DFT results

Task: estimate the r2SCAN result for ZrWGe2 (P-6m2).
Answer: ΔEf 0.02 eV atom⁻¹

Q: What does r2SCAN give for Ti (Fm-3m)?
A: The electronic density of states near the Fermi level (within about 0.2 eV) is 1.558 states/eV per atom, the mean Fermi velocity ⟨vF⟩ is 3.511 10⁵ m/s, the isotropically averaged Drude plasma energy is 5.646 eV and the direction-averaged resistivity scaling figure of merit (ρ0λ) is 5.928 10⁻¹⁶ Ω m².
In the lab, Ti (P63/mmc) shows a plasma energy of 2.52 eV (Drude fit by eye to infrared optical constants).

Task: estimate the PBEsol result for LaRh2Si2 (I4/mmm).
Answer: density 7.769 g/cc, average nearest-neighbor distance ⟨dNN⟩ 2.554 Å, unit-cell parameter a 4.092 Å, lattice constant c 10.23 Å and average distance from the Rh site to its 4 nearest neighbors 2.399 Å

Q: What does PBE+D4+U give for zinc-blende ZnS (+2% uniaxial strain along [110])?
A: The mean atomic volume is 19.1 A^3/atom.
In the lab, unstrained ZnS (F-43m) shows a volume of 20.51 Å³/atom (diffraction).

Q: What does PBE give for Y2InN3 (P-3m1)?
A: The G_VRH is 86.60 GPa, the aggregate Young's modulus Y (VRH) is 219.6 GPa, the C11 is 304.6 GPa, the C12 is 96.15 GPa and the C13 is 80.24 GPa.

Q: What does PBEsol give for ZrTaSi2 (zirconium tantalum silicide) (R-3m)?
A: The Debye temperature from elastic constants is 353.4 K.

Q: What does EAM (force field) give for L10 CuNi?
A: The mean atomic volume is 11.3 A^3/atom.

Q: What does GFN1-xTB (tight binding) give for C (R-3m) (-4.5% biaxial strain in the (0001) plane, other dimensions held)?
A: The strain energy is 184.5 meV atom⁻¹ and the avg. in-plane stress (+ = tension) is -84.24 GPa.

Task: estimate the MACE-MPA-0 (machine-learned potential) result for SrGe2 (strontium germanide) (P6/mmm).
Answer: ΔEf -0.44 eV atom⁻¹

Q: What does PET-OMat-S (machine-learned potential) give for bcc Li (-2.25% biaxial strain in the (111) plane, other dimensions held)?
A: The strain energy is 2.136 meV atom⁻¹ and the avg. in-plane stress (+ = tension) is -0.781 GPa.

Q: What does PBEsol give for LuC2 (lutetium carbide) (I4/mmm) (on the lattice of YC2)?
A: The ab-plane ρ × λ is 11.58 10⁻¹⁶ Ω m² and the out-of-plane (c-axis) ρλ product is 8.112 10⁻¹⁶ Ω m².

Q: What does r2SCAN give for zinc-blende CdS?
A: The bulk elastic modulus is 61 GPa.
Experimentally, CdS (greenockite, P63mc) has a bulk modulus of 60.7 GPa (single crystal, 298 K, adiabatic, constant electric field).

Task: estimate the PET-OMAD-S (machine-learned potential) result for BiTlTeSe (C2/m).
Answer: mean atomic volume 30.9 A^3/atom

Q: What does PBEsol give for Nb (Im-3m)?
A: The electrical resistivity at 300 K is 16.2 μΩ cm.
Experimentally, Nb (Im-3m) has a resistivity of 12.5 μΩ cm (273.15 K, high purity).

Q: What does r2SCAN give for rock-salt SrS (Fm-3m) (+3.6% uniaxial strain along [111])?
A: The mean atomic volume is 28.1 A^3/atom.
Experiment gives unstrained SrS (Fm-3m) a volume of 27.27 Å³/atom (diffraction).

Q: What does GW (G0W0@PBE) give for hexagonal Li3P (P63/mmc) (-2% biaxial strain in the (0001) plane)?
A: The theoretical E_gap is 1.35 eV.

Task: estimate the r2SCAN result for γ′-Co3Ta (+2% uniaxial strain along [001]).
Answer: mean atomic volume 11.8 A^3/atom
When unstrained Co3Ta (Pm-3m) is measured, the volume is 12.36 Å³/atom (diffraction).

Task: estimate the PET-OMAD-S (machine-learned potential) result for BaAlGa (P-6m2).
Answer: lowest ω_opt(Γ) (< 0 if imaginary) 82.14 cm⁻¹

Task: estimate the rev-vdW-DF2 result for fluorite-type SnO2 (Fm-3m).
Answer: theoretical E_gap 0.00 eV
When SnO2 (P42/mnm) is measured, the band gap is 3.6 eV (bulk).

Q: What does WC give for Li2O (Fm-3m)?
A: The mean atomic volume is 8.3 A^3/atom.
In the lab, it shows a volume of 8.18 Å³/atom (diffraction).

Task: estimate the PBEsol result for Ca2Si (calcium silicide) (Fm-3m).
Answer: νH 0.232, aggregate compressional wave velocity VP 6.012 km s⁻¹, polycrystalline transverse sound velocity 3.552 km s⁻¹ and Debye temperature from elastic constants 378.3 K

Task: estimate the PET-OMat-S (machine-learned potential) result for LaB6 (Pm-3m) (-2.4% biaxial strain in the (001) plane).
Answer: mean atomic volume 9.8 A^3/atom
Measurements on unstrained LaB6 (Pm-3m) find a volume of 10.26 Å³/atom (diffraction).

Task: estimate the r2SCAN result for Pt2Si (I4/mmm) (at 3 GPa).
Answer: electronic density of states near the Fermi level (within about 0.2 eV) 0.234 states/eV per atom and mean Fermi velocity ⟨vF⟩ 11.15 10⁵ m/s

Task: estimate the LDA result for half-Heusler AlLiSi (+2% biaxial strain in the (110) plane, other dimensions held).
Answer: strain energy 7.115 meV atom⁻¹ and avg. in-plane stress (+ = tension) 3.236 GPa